First-principles data

| compound | symmetry | system | method | result | experiment |
|---|---|---|---|---|---|
| Mg2InAl3O8 | C2/m | Co substituting for Al (4-fold site), 1 in 6 | r2SCAN meta-GGA | lattice constant a 10.12 Å; lattice constant b 5.803 Å; lattice constant c 5.960 Å; mean distance from the doped site to its 4 nearest neighbours 1.886 Å; change in volume per atom 1.134 % | - |
| Zn2InMg | P-1 | - | r2SCAN meta-GGA | lattice constant a 3.250 Å; lattice constant b 4.814 Å; lattice constant c 5.210 Å; density 5.926 g/cm³; mean distance to the nearest neighbour 2.770 Å; mean distance from In to its 12 nearest neighbours 3.037 Å | - |
| trigonal ZrSn2S2Se4 | No. 156 | - | r2SCAN+D3(BJ) | lattice constant a 3.767 Å; lattice constant c 18.33 Å | - |
| hexagonal Ni3In | - | substitutional silver impurity at the indium site, 1-in-6 replacement | r2SCAN meta-GGA | lattice constant a 5.277 Å; lattice constant c 4.180 Å; mean distance from the doped site to its 12 nearest neighbours 2.629 Å; change in volume per atom -0.476 % | - |
| stannite Cu2CdSnS4 | No. 121 | substitutional beryllium impurity at the cadmium site, 1-in-4 replacement | DFT (PBEsol) | lattice constant a 5.446 Å; lattice constant c 10.79 Å; mean distance from the doped site to its 4 nearest neighbours 2.175 Å; change in volume per atom -3.373 % | - |
| orthorhombic SrPtCuGa2 | No. 67 | substitutional tin impurity at the gallium site (5-fold site), 1-in-12 replacement | r2SCAN meta-GGA | lattice constant a 6.202 Å; lattice constant b 6.283 Å; lattice constant c 10.07 Å; mean distance from the doped site to its 5 nearest neighbours 2.697 Å; change in volume per atom 1.412 % | - |
| monoclinic InGaSSe | No. 10 | - | DFT (PBEsol) | lattice constant a 4.725 Å; lattice constant b 3.853 Å; lattice constant c 10.29 Å; density 5.247 g/cm³; mean distance to the nearest neighbour 2.437 Å; β of the conventional cell 93.00 ° | - |
| Ca5Au2Sn | Fmmm | Pt substituting for Au, 1 in 8 | r2SCAN meta-GGA | lattice constant a 11.21 Å; lattice constant b 11.24 Å; lattice constant c 14.70 Å; mean distance from the doped site to its 9 nearest neighbours 3.040 Å; change in volume per atom -0.653 % | - |
| monoclinic SnSiTe3 | No. 12 | - | DFT (PBEsol) | lattice constant a 20.49 Å; lattice constant b 4.149 Å; lattice constant c 7.719 Å; density 5.396 g/cm³; mean distance to the nearest neighbour 2.693 Å; β of the conventional cell 96.67 ° | - |
| Sr2AuSb | Fm-3m | - | r2SCAN meta-GGA | lattice constant a 7.882 Å | - |
| monoclinic Co4CuAl5 | No. 12 | - | r2SCAN meta-GGA | lattice constant a 6.972 Å; lattice constant b 4.023 Å; lattice constant c 8.567 Å; density 6.235 g/cm³; mean distance to the nearest neighbour 2.437 Å; mean distance from Cu to its 8 nearest neighbours 2.487 Å | - |
| trigonal SrSn2Te3 | No. 164 | - | r2SCAN meta-GGA | lattice constant a 4.592 Å; lattice constant c 11.32 Å | - |
| RuNi2Cu | R3m | - | r2SCAN meta-GGA | lattice constant a 2.562 Å; lattice constant c 24.75 Å; density 9.981 g/cm³; mean distance to the nearest neighbour 2.492 Å; shortest distance between two atoms 2.463 Å | - |
| CaBSi | P-6m2 | - | r2SCAN meta-GGA | lattice constant a 3.550 Å; lattice constant c 4.362 Å | - |
| VRu2Zn | Immm | - | r2SCAN meta-GGA | lattice constant a 4.217 Å; lattice constant b 4.216 Å; lattice constant c 5.959 Å; density 9.983 g/cm³; mean distance to the nearest neighbour 2.581 Å; mean distance from V to its 8 nearest neighbours 2.581 Å | - |
| tetragonal YRuPO | No. 129 | - | r2SCAN meta-GGA | lattice constant a 3.964 Å; lattice constant c 7.933 Å | - |
| monoclinic Y6CSe5 | No. 12 | - | r2SCAN meta-GGA | lattice constant a 6.961 Å; lattice constant b 12.03 Å; lattice constant c 6.945 Å | - |
| Sr6S5Se | C2/m | - | r2SCAN meta-GGA | lattice constant a 7.449 Å; lattice constant b 12.90 Å; lattice constant c 7.448 Å | - |
| trigonal Zr3W3Al2C4 | No. 156 | substitutional niobium impurity at the zirconium site (site 2 of 3), 1-in-12 replacement | r2SCAN meta-GGA | lattice constant a 3.138 Å; lattice constant c 19.16 Å; mean distance from the doped site to its 6 nearest neighbours 2.270 Å; change in volume per atom -0.621 % | - |
| tetragonal ZrIn2Ga | No. 123 | substitutional niobium impurity at the zirconium site, 1-in-8 replacement | r2SCAN meta-GGA | lattice constant a 4.163 Å; lattice constant c 4.739 Å; mean distance from the doped site to its 12 nearest neighbours 3.050 Å; change in volume per atom -0.791 % | - |
| tetragonal CaZnIn5 | No. 123 | substitutional sodium impurity at the calcium site, 1-in-4 replacement | r2SCAN meta-GGA | lattice constant a 4.838 Å; lattice constant c 7.432 Å; mean distance from the doped site to its 14 nearest neighbours 3.347 Å; change in volume per atom -0.172 % | - |
| monoclinic Cr7Se8 | No. 12 | - | DFT (PBEsol) | lattice constant a 11.65 Å; lattice constant b 7.374 Å; lattice constant c 8.369 Å | b = 7.374 Å (diffraction, on the paper's own axes) |
| trigonal MgHgZnS3 | No. 156 | - | r2SCAN meta-GGA | lattice constant a 3.987 Å; lattice constant c 19.75 Å | - |
| monoclinic CdSbP | No. 5 | - | HSE06 hybrid DFT | lattice constant a 4.771 Å; lattice constant b 11.59 Å; lattice constant c 6.266 Å; density 5.451 g/cm³; mean distance to the nearest neighbour 2.464 Å; β of the conventional cell 111.1 ° | - |
| orthorhombic AgPbI3 | No. 36 | - | r2SCAN+D3(BJ) | lattice constant a 4.642 Å; lattice constant b 23.03 Å; lattice constant c 7.435 Å; density 5.814 g/cm³; mean distance to the nearest neighbour 2.896 Å; mean spacing of the layers 11.52 Å | - |
| Ca2HfTaN4 | P2/m | - | r2SCAN meta-GGA | lattice constant a 5.574 Å; lattice constant b 3.217 Å; lattice constant c 5.855 Å | - |
| monoclinic SnGe7 | No. 12 | substitutional thallium impurity at the tin site, 1-in-4 replacement | r2SCAN meta-GGA | lattice constant a 14.23 Å; lattice constant b 8.177 Å; lattice constant c 7.114 Å; mean distance from the doped site to its 4 nearest neighbours 2.623 Å; change in volume per atom 0.296 % | - |
| GeSi7 | P-4m2 | Co substituting for Si (site 3 of 4), 1 in 28 | r2SCAN meta-GGA | lattice constant a 3.866 Å; lattice constant c 10.81 Å; mean distance from the doped site to its 4 nearest neighbours 2.249 Å; change in volume per atom -1.010 % | - |
| orthorhombic Ag2Cu3Al8 | No. 65 | substitutional platinum impurity at the silver site, 1-in-4 replacement | r2SCAN meta-GGA | lattice constant a 8.279 Å; lattice constant b 12.10 Å; lattice constant c 4.142 Å; mean distance from the doped site to its 8 nearest neighbours 2.540 Å; change in volume per atom -0.802 % | - |
| monoclinic Cu2Al2SSe3 | No. 5 | substitutional cobalt impurity at the copper site, 25% Co-doped | HSE06 hybrid DFT | lattice constant a 12.16 Å; lattice constant b 5.593 Å; lattice constant c 5.553 Å; mean distance from the doped site to its 4 nearest neighbours 2.432 Å; change in volume per atom 0.170 % | - |
| KZn2BO3Br2 | R32 | - | r2SCAN meta-GGA | lattice constant a 4.967 Å; lattice constant c 28.36 Å | a = 4.962, c = 28.199 Å (293 K, X-ray diffraction) |
| hexagonal BaRh6Si4 | No. 187 | substitutional tin impurity at the silicon site (9-fold site), 8.33% Sn-doped | r2SCAN meta-GGA | lattice constant a 7.157 Å; lattice constant c 3.831 Å; mean distance from the doped site to its 9 nearest neighbours 2.611 Å; change in volume per atom 2.327 % | - |